Simulation summary

According to GGA-PBEsol, LiPF6 in Fm-3m has an atomic volume of 12.3 Å^3/atom.
At the r2SCAN meta-GGA level, Ta2HfSiC4 in P3m1 shows an atomic volume of 13.6 Å^3/atom.
At the r2SCAN meta-GGA level, BaSr in Pm-3m (remark: without LO-TO splitting) shows a highest phonon wavenumber at q = 0 (without LO–TO splitting) of 90 cm-1.
According to HSE06 hybrid DFT, MgCd5S4TeSe in Cm has an enthalpy of formation of -0.84 eV/atom.
At the HSE06 hybrid DFT level, Al4PAs2Sb in R3m shows a calculated band gap Eg of 1.10 eV.
At the rVV10 level, SiSe2F5 in C2/m shows an average DOS within approximately ±0.2 eV of the Fermi level of 0.137 states/eV per atom.
According to PET-OMat-S (machine-learned potential), Zn2STe in P3m1 (+2.4% biaxial (11-20) strain at constant perpendicular cell length) has a strain energy per atom of 10.26 meV per atom and an average in-plane stress (tensile positive) of 2.626 GPa.
At the HSE06 hybrid DFT level, PbGe7 in P-4m2 shows an average DOS within approximately ±0.2 eV of the Fermi level of 0.013 states/eV per atom, a Hill shear modulus of 44.52 GPa, an aggregate Young's modulus Y (VRH) of 107.8 GPa, a C11 of 128.3 GPa, a C12 of 18.76 GPa and a C13 of 39.61 GPa.
According to r2SCAN meta-GGA, MgCd3SeTe3 in Pmm2 (-1% strain applied along the [010] axis) (remark: without LO-TO splitting) has a highest phonon wavenumber at q = 0 (without LO–TO splitting) of 269 cm-1.
According to MACE-MPA-0+D3(BJ) (machine-learned potential), CdI2-type VI2 in P-3m1 (+1.5% uniaxial strain along [1-100]) has an atomic volume of 32.7 Å^3/atom.
At the PET-OMAD-S (machine-learned potential) level, Mo3TiV2C6 in P3m1 shows an enthalpy of formation of -0.31 eV/atom.
At the rVV10 level, WSTe in R3m ((0001)-plane biaxial strain: +1%) (remark: without LO-TO splitting) shows a highest phonon wavenumber at q = 0 (without LO–TO splitting) of 374 cm-1.
According to AM05, ZnHg4SSeTe3 in Cm (on the lattice of CdHg4SSeTe3) has a calculated band gap Eg of 0.00 eV.
At the PET-OMAD-S (machine-learned potential) level, Pb4S3Te in C2/m shows an enthalpy of formation of -0.48 eV/atom.
At the GGA-PBEsol level, AgInSe2 in C2/m shows an atomic volume of 27.2 Å^3/atom. Measurements on AgInSe2 (I-42d) find a volume of 27.00 Å³/atom (diffraction).
According to PBEsol+DMFT, Hf2ScMn3Ge3 in Amm2 has a maximum dynamically screened moment of a d shell in the paramagnetic state of 2.653 Bohr magnetons and a maximum instantaneous local moment of a d shell of 3.077 Bohr magnetons.
At the GGA-PBEsol level, Li2PdCu9 in P-3m1 shows an average DOS within approximately ±0.4 eV of the Fermi level of 0.315 states/eV per atom, a Hill shear modulus of 45.40 GPa, an aggregate Young's modulus Y (VRH) of 122.1 GPa, a maximum zone-centre phonon frequency ω_max of the modelled cell of 434.1 cm-1, a formation energy referenced to the Pm-3m phases of PdCu3 and LiCu3 of -5.940 meV per atom and a Hill-averaged Poisson ratio of 0.345.
At the vdW-DF3-opt1 level, Cs2NaNbSe4 in I-42m shows an atomic volume of 33.4 Å^3/atom.
According to HSE06 hybrid DFT, BaHfBi2 in R-3m (remark: without LO-TO splitting) has a highest phonon wavenumber at q = 0 (without LO–TO splitting) of 127 cm-1.
At the DFT-LDA level, Ga2PSb in R3m ((0001)-plane biaxial strain: -1.2%) shows an atomic volume of 23.5 Å^3/atom.
According to HSE06 hybrid DFT, cubic InN has a calculated band gap Eg of 0.49 eV. When InN (F-43m) is measured, the band gap is 0.61 eV (zincblende, direct).
According to r2SCAN meta-GGA, HfTi3Ga2 in P-3m1 has an average DOS within approximately ±0.2 eV of the Fermi level of 0.996 states/eV per atom.
At the r2SCAN+D3(BJ)-ATM level, CsRbLi2Zn2O4 in C222 shows a static εr of 12.1.
At the r2SCAN meta-GGA level, Zr4Rh4AsP3 in P-43m shows an enthalpy of formation of -1.18 eV/atom.
At the GGA-PBEsol level, HfSc2Mn3Ge3 in Amm2 shows an enthalpy of formation of -0.60 eV/atom.
According to SevenNet-l3i5 (machine-learned potential), Heusler TiCo2Al in Fm-3m (remark: without LO-TO splitting) has a highest phonon wavenumber at q = 0 (without LO–TO splitting) of 260 cm-1.
According to DFT-LDA, beta-MgCl2 in P-3m1 has a calculated lowest direct bandgap of 5.343 eV. Measurements on MgCl2 (R-3m) find a band gap of 9.2 eV.
According to optPBE-vdW, Nb3SnS8 in P-3m1 has an atomic volume of 22.0 Å^3/atom.
According to r2SCAN+D3(BJ), Pt4Cu in I4/m has an atomic volume of 14.4 Å^3/atom.
At the HISS+SOC level, Ta3RhPt2 in P4/mmm shows a calculated band gap Eg of 0.00 eV.
At the r2SCAN meta-GGA level, NiSi2P3 in Imm2 (+1% strain applied along the [100] axis) shows an average DOS within approximately ±0.2 eV of the Fermi level of 0.234 states/eV per atom, a strain energy per atom of 0.900 meV per atom and a tension-positive uniaxial stress of 1.492 GPa.
According to r2SCAN meta-GGA, LiAlPb2O6 in R3 has an atomic volume of 11.4 Å^3/atom.